First-principles data

formula & space group & system & observed & method & remark & result \\
\hline
Li2CdSnSe2Te2 & C2 & - & - & DFT (r2SCAN) & - & static dielectric constant 9.3 \\
WPt2SSe5 & P3m1 & - & - & hybrid DFT (HSE06) & doubtful: it includes the strain energy of another functional's geometry & formation energy per atom -0.36 eV atom⁻¹ \\
Ca₂AlN₄ & I4/mmm & - & - & SevenNet-0 (machine-learned potential) & - & lowest optical phonon frequency at Γ (imaginary shown as negative) 73.22 cm-1 \\
Y₂Tl₂SSe₃ & P3m1 & - & - & MS2 & - & calculated E_gap 1.36 eV \\
Ni₂AgAl₃ & P4/mmm & - & - & DFT-PBEsol & - & electron-phonon resistivity at 300 K 7.1 micro-ohm cm \\
Te₄Sb₃AsCl₄ & Cm & -2% biaxial strain in the (001) plane & - & HLE17 & - & calculated E_gap 1.07 eV \\
NaGaH₂ & Cmcm & - & - & DFT-PBEsol & - & formation energy per atom -0.17 eV atom⁻¹ \\
Mg₄SeTe₃ & R3m & - & - & PBEsol+D3(BJ)+U & - & atomic volume 30.3 Å^3/atom \\
CdGa2Se4 & P-42m & - & CdGa2Se4 (I-4): volume 25.28 Å³/atom (diffraction) & DFT (r2SCAN) & - & atomic volume 26.1 Å^3/atom \\
Ca₂MnO₃ & P3̄m1 & - & - & DFT (r2SCAN) & doubtful & mh* (harmonic average over directions) 1.552 mₑ \\
In₂GaAlSb₄ & P3m1 & - & - & r2SCAN+D4 & - & density of states N(E) averaged over approximately EF ± 0.2 eV 0.022 states/eV per atom \\
Mg₂SrS₃ & P3̄m1 & - & - & DFT-PBEsol & - & ΘD (elastic) 436.4 K \\
In₄N₃Sb & Pm & - & - & DFT-PBEsol & - & density of states N(E) averaged over approximately EF ± 0.2 eV 0.177 states/eV per atom \\
AcHgO₆I & P312 & +3% biaxial strain in the (10-10) plane & - & PET-MAD-S 1.6+D3(BJ) (machine-learned potential) & - & atomic volume 15.7 Å^3/atom \\
Nb3Ru & P4/mmm & - & - & DFT-PBEsol & - & calculated E_gap 0.00 eV \\
BaLaCd2Zn2 & P-3m1 & - & - & DFT-PBEsol & - & density of states N(E) averaged over approximately EF ± 0.2 eV 0.882 states/eV per atom; G_VRH 13.89 GPa; aggregate Young's modulus Y (VRH) 37.22 GPa; C11 83.86 GPa; C12 38.36 GPa; C13 19.34 GPa \\